| crystal | symmetry | case | theory | remark | E_f [eV atom⁻¹] | experiment |
|---|---|---|---|---|---|---|
| B2 MgLi | Pm-3m | - | MACE-MPA-0 (machine-learned potential) | - | -0.1 | - |
| Co2Ni | Pnma | - | SevenNet-0 (machine-learned potential) | - | 0.0 | - |
| Sc2RuLi | Fm-3m | - | r2SCAN+SOC | doubtful: it includes the strain energy of another functional's geometry | -0.4 | - |
| HfTiZr2Ta4Ge4 | P4mm | (2,2) superlattice | DFT (r2SCAN) | - | -0.6 | - |
| NbAu4Ag | P4/mmm | - | hybrid DFT (HSE06) | doubtful: it includes the strain energy of another functional's geometry | -0.1 | - |
| Cs3RbK2As2 | P3m1 | - | hybrid DFT (HSE06) | - | -0.3 | - |
| Co4Al3Si | P4/mmm | - | MACE-MPA-0 (machine-learned potential) | - | -0.6 | - |
| CaCuAuSn2 | P2/c | 2 + 2 superlattice | PET-MAD-S 1.6 (machine-learned potential) | - | -0.4 | - |
| Zr4CoRh | P4/mmm | 1 + 1 superlattice | DFT (r2SCAN) | - | -0.4 | - |
| cubic BaZrO3 | Pm-3m | - | DFT-LDA | doubtful: it includes the strain energy of another functional's geometry | -3.7 | formation enthalpy -1780 kJ/mol (298 K, Barin's thermochemical tables) |
| TiTaNbCo | F-43m | - | hybrid DFT (HSE06) | - | 0.1 | - |
| Mg3ZnSe2S2 | Pm | (2,2) superlattice | vdW-DF2 | - | -1.4 | - |